formula	space group	system	functional	remark	result	measured
Y5As3	#162	Pb_As, 1 in 18	r2SCAN	-	substitution energy 1.8 eV	-
InScN2	Pmc21	(010) surface, 18.3 Å film	PBEsol	-	surface energy 1.4 J/m²	-
FeB	#141	-	MACE-MPA-0 (machine-learned potential)	-	volume 8 Å³ per atom	FeB (Pnma): volume 8.23 Å³/atom (300 K, diffraction)
Mn3Co4Al	#139	-	r2SCAN	-	density of states within about 0.4 eV of the Fermi level 0.700 states/eV per atom; spin polarisation near the Fermi level 53.47 %; largest spin moment on one atom 3.071 μB	-
Rh2PdPtO4	#10	-	r2SCAN	-	density 9.880 g/cm³; mean distance to the nearest neighbour 2.006 Å; mean distance from Pd to its 2 nearest neighbours 2.003 Å; mean distance from Pt to its 2 nearest neighbours 1.995 Å	-
HfSn2S2Se4	#12	atomically thin sheet, 1 layer	rVV10	doubtful: the gap is so narrow that the bands may be inverted	mean electron mass 0.49 electron masses	-
TiSnTaS6	#8	atomically thin sheet, 1 layer	r²SCAN+rVV10+SOC	-	cleavage energy 0.3 J/m²	-
Li3AgF4	#221	-	r2SCAN	doubtful: the cell and its end members may not have kept one structure	energy of mixing from LiF and AgF in the Fm-3m structure 250.7 meV/atom	-
CaPd2GeSi	I4mm	-	r2SCAN	-	density of states within about 0.2 eV of the Fermi level 0.496 states/eV per atom	-
ordered Sc0.4Ga0.2Al0.4N	#160	neutral V_Al (site 1 of 2), 40-atom cell	r2SCAN	-	mean outward shift of the defect site's first shell of neighbours 0.116 Å; largest shift of a host atom 0.130 Å	-
WTa2Ru5	#42	-	PBEsol	-	energy of formation -0.1 eV per atom	-
A15 Mo3Ir	-	Pd_Mo, 1 in 24	r²SCAN+SOC	-	substitution energy 0.3 eV	-
HfSb2	#140	(101)-oriented surface, 11.3 Å film	r²SCAN+SOC	-	density of states within about 0.2 eV of the Fermi level 0.381 states/eV per atom	-
MgCdZnSe3	P63mc	(10-10) surface, 3.6 Å film	r2SCAN	-	calculated band gap 2.6 eV	-
LaSc5Al4	#123	(101)-oriented surface, 13.2 Å film	PBEsol	-	density of states within about 0.2 eV of the Fermi level 0.895 states/eV per atom	-
Ru3Co	P63/mmc	(0001) surface, 8.3 Å film	SevenNet-l3i5 (machine-learned potential)	-	surface energy 2.6 J/m²	-
LaCoC2	#38	Rh_Co, 1 in 8	LDA	-	density of states within about 0.4 eV of the Fermi level 0.442 states/eV per atom	-
HP-clinoenstatite MgSiO3	-	In_Mg (site 1 of 2), 1 in 12	r2SCAN	-	net spin moment of the cell 1 μB; largest spin moment on one atom 0.241 μB	-
Ta3WMo8	P1	neutral Mo vacancy (site 7 of 8), 24-atom cell, from the pure elements	PBEsol	-	defect formation energy 3.9 eV	-
ordered AgSn0.5Ge0.5Br3	#146	neutral V_Ge, 40-atom cell	HSE06	-	calculated widest gap near the Fermi level 1.853 eV; calculated gap between filled and empty levels 0.462 eV	-
Pt8Al	-	(100)-oriented slab, about 8 Å thick ({110} on the underlying cubic axes), with Cu for the outermost Pt	HSE06	-	density of states within about 0.2 eV of the Fermi level 0.427 states/eV per atom	-
Cs2TaBr6	Fm-3m	neutral Cs vacancy, 36-atom cell	r2SCAN	-	mean outward shift of the defect site's first shell of neighbours 0.014 Å; largest shift of a host atom 0.039 Å	-
RbKZnGe	Amm2	neutral Zn vacancy, 32-atom cell, from the pure elements	r²SCAN+rVV10	-	defect formation energy 1.6 eV	-
Mg2MoInO6	#146	Be_Mg (site 1 of 2), 1 in 8	r²SCAN+D3(BJ)-ATM	-	calculated widest gap near the Fermi level 2.203 eV; calculated gap between filled and empty levels 0.000 eV	-